First-principles data

wurtzite boron nitride by DFT-PBE → directionally averaged hole effective mass (harmonic mean) 0.693 m_e
wurtzite cadmium selenide (P6_3mc), at 1 GPa by DFT-PBEsol → directionally averaged hole effective mass (harmonic mean) 0.170 m_e, shear modulus (VRH average) 14.03 GPa, isotropic Young's modulus in the Voigt–Reuss–Hill (VRH) scheme 38.87 GPa, elastic constant C11 76.30 GPa, elastic constant C12 49.74 GPa; vs observed: CdSe (P63mc) at ambient pressure: hole mass = 0.6 m_e, shear modulus = 15 GPa (polycrystal, 298 K), Young's modulus = 42 GPa, C12 = 45.2 GPa (single crystal, 298 K); CdSe (hexagonal, P63mc) at ambient pressure: C11 = 74.1 GPa (single crystal, constant electric field)
Al2PAs (R3m) by DFT (LDA) → directionally averaged hole effective mass (harmonic mean) 0.305 m_e
zinc-blende cadmium telluride (F-43m), at 4 GPa by DFT-PBEsol → directionally averaged hole effective mass (harmonic mean) 0.160 m_e, shear modulus (VRH average) 11.98 GPa, isotropic Young's modulus in the Voigt–Reuss–Hill (VRH) scheme 33.70 GPa, elastic constant C11 68.72 GPa, elastic constant C12 55.24 GPa; vs observed: CdTe (F-43m) at ambient pressure: shear modulus = 14.2 GPa, C11 = 53.5 GPa (300 K); CdTe (cubic, F-43m) at ambient pressure: C12 = 36.5 GPa (single crystal, 300 K, ultrasonic or resonance frequency); CdTe (zincblende, F-43m) at ambient pressure: hole mass = 0.63 m_e (300 K), Young's modulus = 37 GPa
MoSi2-type Al2Os by DFT-PBEsol (remark: doubtful: the gap is so narrow that the bands may be inverted) → directionally averaged hole effective mass (harmonic mean) 0.231 m_e
zinc-blende indium(III) phosphide, -2.4% [111] uniaxial strain by DFT-PBEsol → directionally averaged hole effective mass (harmonic mean) 0.120 m_e, shear modulus (VRH average) 31.93 GPa, isotropic Young's modulus in the Voigt–Reuss–Hill (VRH) scheme 83.18 GPa, E_strained − E_unstrained 4.865 meV per atom, tension-positive uniaxial stress -2.526 GPa; vs observed: unstrained InP (F-43m): hole mass = 0.4 m_e (298 K), shear modulus = 34 GPa, Young's modulus = 89 GPa
tetragonal cadmium diarsenide (I4_122), at 1 GPa by DFT-PBEsol (remark: doubtful: the gap is so narrow that the bands may be inverted) → directionally averaged hole effective mass (harmonic mean) 0.164 m_e; vs observed: CdAs2 (I4122) at ambient pressure: hole mass = 0.094 m_e (along c, cyclotron resonance)
Na4H3Cl (Pm-3m) by DFT (LDA) → directionally averaged hole effective mass (harmonic mean) 1.201 m_e, shear modulus (VRH average) 19.72 GPa, isotropic Young's modulus in the Voigt–Reuss–Hill (VRH) scheme 47.86 GPa, highest Γ-point phonon frequency of the simulation cell 686.5 cm-1, enthalpy of mixing ΔH_mix from the Fm-3m end members NaCl and NaH 75.97 meV per atom, polycrystalline Poisson's ratio ν (Hill average) 0.213
tetragonal AlGa2As3 (I-4m2), +0.75% [100] uniaxial strain by DFT (r2SCAN) → directionally averaged hole effective mass (harmonic mean) 0.168 m_e, E_strained − E_unstrained 0.495 meV per atom, tension-positive uniaxial stress 0.896 GPa
rhombohedral TaNaN2 (R-3m), -1.6% (11-20) biaxial strain by DFT-PBEsol → directionally averaged hole effective mass (harmonic mean) 0.347 m_e, shear modulus (VRH average) 111.9 GPa, isotropic Young's modulus in the Voigt–Reuss–Hill (VRH) scheme 272.6 GPa, E_strained − E_unstrained 6.839 meV per atom, average in-plane stress (tensile positive) -5.794 GPa
layered LCO by WC → directionally averaged hole effective mass (harmonic mean) 3.740 m_e
antifluorite lithium selenide (Fm-3m) by DFT-PBEsol → directionally averaged hole effective mass (harmonic mean) 0.558 m_e, shear modulus (VRH average) 26.95 GPa, isotropic Young's modulus in the Voigt–Reuss–Hill (VRH) scheme 64.47 GPa, elastic constant C11 68.39 GPa, elastic constant C12 18.82 GPa
zinc-blende AlP (F-43m), +1% uniaxial strain along [001] by DFT-PBEsol → directionally averaged hole effective mass (harmonic mean) 0.344 m_e, E_strained − E_unstrained 0.521 meV per atom, tension-positive uniaxial stress 0.849 GPa
tetragonal LaPS4 (I-4) by RPBE → directionally averaged hole effective mass (harmonic mean) 0.883 m_e
cubic boron arsenide (F-43m), at 12 GPa by PBE+D3(BJ) → directionally averaged hole effective mass (harmonic mean) 0.234 m_e
cubic zinc(II) selenide by revPBE → directionally averaged hole effective mass (harmonic mean) 0.243 m_e; vs observed: hole mass = 0.6 m_e (density-of-states)
tetragonal germanium(IV) sulfide (I-42d), in the unit cell of GeSe2 by DFT-PBE → directionally averaged hole effective mass (harmonic mean) 2.089 m_e
rhombohedral B2PSb (R3m), +1.5% [0001] uniaxial strain by r2SCAN+D4 → directionally averaged hole effective mass (harmonic mean) 0.244 m_e, E_strained − E_unstrained 3.187 meV per atom, tension-positive uniaxial stress 4.684 GPa
trigonal Cs3Br2Cl (P-3m1) by DFT-PBEsol (remark: doubtful) → directionally averaged hole effective mass (harmonic mean) 1.124 m_e
tetragonal ordered Mg0.5Zn0.5Te (P-4m2), +1% (001) biaxial strain by WC → directionally averaged hole effective mass (harmonic mean) 0.277 m_e
wurtzite Si0.5Ge0.5, -0.8% (0001) biaxial strain by LDA+SOC (remark: doubtful: the gap is so narrow that the bands may be inverted) → directionally averaged hole effective mass (harmonic mean) 0.167 m_e
trigonal CuGaS2 (P3m1) by LAK → directionally averaged hole effective mass (harmonic mean) 0.875 m_e; vs observed: CuGaS2 (phase not stated): hole mass = 0.69 m_e (average)
wurtzite AlN (P63mc), at 6 GPa by DFT-PBEsol → directionally averaged hole effective mass (harmonic mean) 0.666 m_e, shear modulus (VRH average) 119.5 GPa, isotropic Young's modulus in the Voigt–Reuss–Hill (VRH) scheme 304.5 GPa, elastic constant C11 404.2 GPa, elastic constant C12 162.1 GPa; vs observed: AlN (P63mc) at ambient pressure: shear modulus = 131 GPa (ceramic, average over several tests, plate impact tests), Young's modulus = 350 GPa (typical value), C11 = 410 GPa, C12 = 149 GPa
wurtzite boron phosphide (P6_3mc) by r2SCAN+rVV10 → directionally averaged hole effective mass (harmonic mean) 0.342 m_e
InAlN2 (R3m) by LAK → directionally averaged hole effective mass (harmonic mean) 0.502 m_e
GeC (R-3m), +3% uniaxial strain along [1-100], other dimensions held by DFT (LDA) → directionally averaged hole effective mass (harmonic mean) 0.302 m_e
trigonal B2NP (P3m1) by DFT (LDA) (remark: doubtful: the gap is so narrow that the bands may be inverted) → directionally averaged hole effective mass (harmonic mean) 0.327 m_e
rhombohedral ordered In0.75Al0.25N (R-3m) by WC (remark: doubtful) → directionally averaged hole effective mass (harmonic mean) 0.627 m_e
cubic potassium hydride (Fm-3m) by DFT-PBEsol → directionally averaged hole effective mass (harmonic mean) 1.076 m_e, shear modulus (VRH average) 11.43 GPa, isotropic Young's modulus in the Voigt–Reuss–Hill (VRH) scheme 27.46 GPa, elastic constant C11 33.67 GPa, elastic constant C12 6.18 GPa, elastic constant C44 10.10 GPa
tetragonal potassium tetrafluoropalladate(II) (P4/mmm) by TPSS (remark: doubtful) → directionally averaged hole effective mass (harmonic mean) 1.467 m_e
cubic Li8TeO3 (Pm-3m) by DFT (LDA) (remark: doubtful) → directionally averaged hole effective mass (harmonic mean) 1.053 m_e
rhombohedral KO3Br (R3m), +3.6% (0001) biaxial strain by DFT (LDA) → directionally averaged hole effective mass (harmonic mean) 1.940 m_e, E_strained − E_unstrained 6.813 meV per atom, average in-plane stress (tensile positive) 1.869 GPa